Calculated properties

Crystal & Space group & Case & Functional & Remark & Result & experiment \\
\hline
Cs2PdBr3Cl & Amm2 & - & EV93 & - & theoretical E$_{g}$^dir 1.584 eV & - \\
ZnS (zinc monosulfide) & R3m & keeping the ZnSe lattice & HSE06 & - & theoretical E$_{g}$^dir 2.713 eV & unstrained ZnS (β, F-43m): band gap = 3.6 eV (0 K) \\
Bi$_{4}$Se$_{3}$O$_{4}$ & Amm2 & biaxially strained by -2.4% in the (010) plane & HSE06 & - & theoretical E$_{g}$^dir 1.797 eV; E(ε) − E(0) 8.848 meV per atom; mean in-plane stress (negative in compression) -3.091 GPa & - \\
Sc5BN6 & P2/m & - & r2SCAN0 & - & theoretical E$_{g}$^dir 2.131 eV & - \\
Sn$_{2}$As$_{2}$Te$_{5}$ & P-3m1 & biaxially strained by -2% in the (0001) plane & HSE06 & - & theoretical E$_{g}$^dir 0.331 eV & - \\
ordered SrTa$_{0.5}$Nb$_{0.5}$F$_{7}$ & Pm & - & HSE06 & - & theoretical E$_{g}$^dir 6.993 eV & - \\
ZrGeO4 & Cmmm & -3% biaxial strain in the (001) plane & HSE06 & - & theoretical E$_{g}$^dir 3.222 eV & - \\
PbO & Pmn21 & on the lattice of SnO & DD-r2SCANH & - & theoretical E$_{g}$^dir 3.004 eV & unstrained PbO (P4/nmm): smallest direct gap = 2.84 eV (300 K, optical absorption) \\
ordered Zr$_{0.75}$Ti$_{0.25}$O$_{2}$ & P-43m & - & TASK & - & theoretical E$_{g}$^dir 4.372 eV & - \\
Fr$_{2}$ScInI$_{6}$ & Fm-3m & keeping the Fr$_{2}$YInI$_{6}$ lattice & HSE06 & - & theoretical E$_{g}$^dir 3.178 eV & - \\
ordered Ga$_{0.5}$Al$_{0.5}$Te & P-6m2 & - & HSE06+D3 & - & theoretical E$_{g}$^dir 1.847 eV & - \\
HgO & P3221 & +1.5% biaxial strain in the (11-20) plane & BLYP+D3 & - & theoretical E$_{g}$^dir 0.680 eV & - \\
CdZnS2 & P-4m2 & - & DSH & - & theoretical E$_{g}$^dir 2.964 eV & - \\
PbBrI & R-3m & biaxially strained by -1% in the (0001) plane & HSE12s & - & theoretical E$_{g}$^dir 2.857 eV & - \\
beta-dialuminium titanium pentaoxide & - & +2% [001] uniaxial strain & HSE06 & - & theoretical E$_{g}$^dir 5.049 eV & - \\
Zn2As2O7 & C2/c & - & DD-RSH-CAM+SOC & - & theoretical E$_{g}$^dir 6.484 eV & - \\
Cs2TeCl4I2 & I4/mmm & at 4.5 GPa & CAM-B3LYP & - & theoretical E$_{g}$^dir 4.604 eV & - \\
ZrS$_{3}$ (zirconium trisulphide) & P2$_{1}$/m & +1.5% [010] uniaxial strain & HSE06+D3(BJ) & - & theoretical E$_{g}$^dir 2.098 eV; E(ε) − E(0) 2.123 meV per atom; uniaxial stress (tension positive) 2.248 GPa & unstrained ZrS3 (ZrSe3 type, P21/m): smallest direct gap = 2.57 eV (single crystal, E perpendicular to b, optical absorption) \\
InSbSe$_{3}$ & Cmc2$_{1}$ & +1.5% [100] uniaxial strain & rVV10 & doubtful: the gap is so narrow that the bands may be crossed or inverted & theoretical E$_{g}$^dir 0.727 eV & unstrained InSbSe3 (Pnma): band gap = 0.92 eV (optical measurement) \\
In$_{2}$O$_{3}$ (diindium trioxide) & R-3 & strained +1.5% in shear between [11-20] and [1-100] & SCAN+rVV10 & - & theoretical E$_{g}$^dir 1.681 eV & unstrained In2O3 (Ia-3): band gap = 2.7 eV \\
RaS$_{2}$ & C2/c & - & optB86b-vdW & - & theoretical E$_{g}$^dir 1.789 eV & - \\
MgCd$_{2}$O$_{3}$ & P-3m1 & - & HSE06 & - & theoretical E$_{g}$^dir 2.068 eV & - \\
Ga3AlP3Sb & Amm2 & - & rSCAN & - & theoretical E$_{g}$^dir 0.796 eV & - \\
ordered Cd$_{0.4}$Hg$_{0.6}$S$_{0.2}$Te$_{0.8}$ & Cm & -2.4% [010] uniaxial strain & HSE06 & - & theoretical E$_{g}$^dir 0.284 eV & - \\